Q: What does HISS give for the (101̄1) face of hexagonal Mn₃Ge (space group No. 194) (12.0 Å film) (remark: doubtful: it includes the strain energy of another functional's geometry)?
A: The surface energy is 0.9 J/m2.

Q: What does PBEsol give for Pd_Zn× (12-fold site) in hexagonal Pd₂AuZn₆ (space group No. 189) (27-atom cell)?
A: The density of states within about 0.4 eV of the Fermi level is 0.319 states/eV per atom.

Q: What does r²SCAN give for a (010) thin film of Rb₂AgNbS₄ (about 14 Å thick)?
A: The computed band gap is 1.9 eV.

Task: estimate the PBEsol result for V_Ge× (site 2 of 11) in monoclinic ordered Sn₀.₁₂₅Ge₀.₆₈₇₅Si₀.₁₈₇₅ (space group No. 6) (32-atom cell, from the pure elements) (remark: doubtful: a label or description may not fit the structure that was computed).
Answer: defect formation energy 1.4 eV

Task: estimate the HSE06 result for Ta3W2Ru (space group P4/mmm).
Answer: computed band gap 0.0 eV

In experiments on Sr2SnO4 (Cmce), the optical gap is 4.6 eV (roughly, at an unstated temperature, by optical absorption).
Q: What does r²SCAN give for Ruddlesden-Popper strontium orthostannate (space group No. 139)?
A: The computed band gap is 3.5 eV.

Task: estimate the SCAN+rVV10 result for tetragonal W₈Mo (space group No. 139) (remark: doubtful: it includes the strain energy of another functional's geometry).
Answer: energy of formation 0.0 eV/atom

Q: What does HSE06 give for Sb_Al (site 1 of 3) in hexagonal WAl₅ (space group No. 182) (1 in 30)?
A: The substitution energy is 2.0 eV.

Q: What does PBEsol+SOC give for a (001) thin film of ZrTiSn (about 8 Å thick (on the ordered crystal's own axes), with Ga for the outermost Sn)?
A: The work function is 3.6 eV.

Q: What does PBEsol give for N substituting for C (next to 3 Nb and 3 Ta) in VNb2TaC4 (space group R-3m) (1 in 16)?
A: The density of states within about 0.4 eV of the Fermi level is 0.398 states/eV per atom.

Q: What does RS-DDH give for tetragonal barium tungstate?
A: The computed widest gap near the Fermi level is 7.571 eV and the computed gap between filled and empty levels is 7.571 eV.

Task: estimate the MACE-MPA-0 (machine-learned potential) result for In_Cd (site 1 of 5) in monoclinic Cd₅HgS₃Se₃ (space group No. 8) (1 in 15).
Answer: substitution energy 0.3 eV

Task: estimate the SevenNet-l3i5 (machine-learned potential) result for V12AlSn3 (space group Fm-3).
Answer: energy of formation -0.1 eV/atom

Q: What does r²SCAN give for the (100) face of orthorhombic Mo₆Ag (space group No. 69) (7.8 Å film)?
A: The density of states within about 0.2 eV of the Fermi level is 0.849 states/eV per atom.

Task: estimate the LDA result for a sheet of CoTe (space group P4/nmm) (3 layers).
Answer: computed band gap 0.0 eV

Q: What does rev-vdW-DF2 give for tetragonal Cs₂PbGeBr₆ (space group No. 139)?
A: The computed widest gap near the Fermi level is 1.180 eV and the computed gap between filled and empty levels is 1.180 eV.